Computed values

Calculations on Au6Sn2Bi3Sb (No. 38) with r2SCAN meta-GGA yield a formation energy of -0.01 eV/atom. Calculations on K2Na2MgZn3P4 (No. 42) (+1% uniaxial deformation along [100]) with HSE06 hybrid DFT yield a calculated smallest direct gap of 1.608 eV, an energy relative to the unstrained cell of 0.530 meV/atom and a uniaxial stress, positive in tension of 0.766 GPa. With SevenNet-l3i5 (machine-learned potential), we obtain for Mn6N (No. 162) (biaxially strained by -0.8% in the (0001) plane) a volume of 10.4 Å³/atom. With r2SCAN meta-GGA, we obtain for LiMgH3 (No. 161) ([11-20]–[1-100] shear strain: +1.5%) a lowest optical phonon at the zone centre (negative if imaginary) of 202.5 cm⁻¹, a mean electronic relative permittivity of 3.605 and a long-wavelength refractive index (mean over directions) of 1.899. With r2SCAN meta-GGA, we obtain for CsRb3Tl2In2Te4 (No. 6) (remark: without LO-TO splitting) a highest zone-center phonon frequency of 126 cm-1. Calculations on LaIr3B2 (P6/mmm) with DFT (PBEsol) yield a volume of 13.6 Å³/atom. Experimentally, it has a volume of 13.82 Å³/atom (diffraction). Calculations on TlGaSSe (No. 12) with r2SCAN meta-GGA yield a mean electron effective mass of 0.24 m_e. Calculations on ScGeS (No. 129) with MACE-MPA-0 (machine-learned potential) yield a volume of 17.9 Å³/atom. With LAK, we obtain for rutile hafnia ((001)-plane biaxial strain: +2%, cell clamped out of plane) an energy relative to the unstrained cell of 12.96 meV/atom and a mean in-plane stress, positive in tension of 8.882 GPa. Calculations on RhCu5 (No. 155) with DFT (PBEsol) yield a volume of 11.8 Å³/atom. With r2SCAN+D3(BJ), we obtain for 1T-PtS2 (P-3m1) (at 4.5 GPa) a lattice constant a of 3.548 Å, a lattice constant c of 4.579 Å, a density of 8.622 g/cm³, a mean distance to the nearest neighbour of 2.376 Å, a shortest distance from S to its first shell of neighbours of 2.376 Å and a longest distance from S to its first shell of neighbours of 2.376 Å. In experiments on PtS2 (Cd(OH)2 type, P-3m1) at ambient pressure, a = 3.543, c = 5.039 Å (293 K, X-ray powder diffraction). In experiments on PtS2 (P-3m1) at ambient pressure, the density is 7.66 g/cm³ (298 K). Calculations on LaBr2I (No. 166) with HSE06+D3(BJ) yield a lowest optical phonon at the zone centre (negative if imaginary) of 39.74 cm⁻¹. With r2SCAN meta-GGA, we obtain for Al2Sn2Se3S (No. 42) (-1.5% uniaxial deformation along [010]) (remark: without LO-TO splitting) a highest zone-center phonon frequency of 447 cm-1. Calculations on WMoRu5Ag (Amm2) with DFT (PBEsol) yield a lowest optical phonon at the zone centre (negative if imaginary) of 105.6 cm⁻¹, an electron-phonon coupling constant λ of 0.389 and an electrons' mean free path at 300 K of 5.086 nm. Calculations on SrYPt2Zn (F222) with r2SCAN+SOC yield a volume of 22.9 Å³/atom. With PET-OMat-S (machine-learned potential), we obtain for Ni6Ge2Si (P-62m) a bulk modulus of 143 GPa. Calculations on LiTiRuSb (No. 216) with DFT (PBEsol) yield a formation energy of -0.58 eV/atom. Calculations on La4Pb3GeO4 (No. 107) (keeping the La4SnPb3O4 lattice) with r2SCAN meta-GGA yield a calculated band gap of 0.00 eV. With DFT (PBEsol), we obtain for wurtzite AlN (P63mc) (+1.5% shear strain between [0001] and [1-100]) an energy relative to the unstrained cell of 0.817 meV/atom and a shear stress of 1.662 GPa. With DFT-LDA, we obtain for SrSe4 (No. 15) (remark: doubtful: it includes the strain energy of another functional's geometry) a formation energy of -0.73 eV/atom. With r2SCAN meta-GGA, we obtain for scandium monogermanide (ScGe) (No. 63) ((001)-plane biaxial strain: +1.6%, cell clamped out of plane) (remark: without LO-TO splitting) a highest zone-center phonon frequency of 254 cm-1. Calculations on InGaPBi (No. 156) (keeping the InGaPSb lattice) with r2SCAN meta-GGA yield a mean distance to the nearest neighbour of 2.476 Å and a mean distance from the Bi site to its 4 nearest neighbours of 2.701 Å. With DFT (PBEsol), we obtain for Ga2AlNAs2 (P3m1) a volume of 18.8 Å³/atom. With r2SCAN meta-GGA, we obtain for InSn (No. 123) (4 GPa) a calculated band gap of 0.00 eV. As measured, InSn (phase not stated) at ambient pressure has a band gap of 0 eV (a metal, no gap). Calculations on CsYS2O8 (No. 164) with HSE06 hybrid DFT yield a volume of 18.7 Å³/atom. Calculations on Li3NbO4 (I4/mmm) (at 3 GPa) with HSE06 hybrid DFT yield a calculated band gap of 2.58 eV. With PET-OMat-S (machine-learned potential), we obtain for AgBiS (No. 62) a volume of 29.0 Å³/atom. With r2SCAN meta-GGA, we obtain for Al2GeS (I-42d) (-1.5% biaxial strain in the (110) plane) a calculated smallest direct gap of 1.716 eV. Calculations on Cs3Au3P2 (No. 166) with r2SCAN meta-GGA (remark: without LO-TO splitting) yield a highest zone-center phonon frequency of 309 cm-1. With PET-OMat-S+D3(BJ) (machine-learned potential), we obtain for tellurium disulfide (TeS2) (No. 166) a volume of 24.5 Å³/atom. Calculations on Y3AlSb4 (No. 160) with HSE06 hybrid DFT yield a calculated smallest direct gap of 1.494 eV. With HISS, we obtain for ZrVC (No. 65) a density of states within about 0.2 eV of the Fermi level of 0.450 states/eV per atom.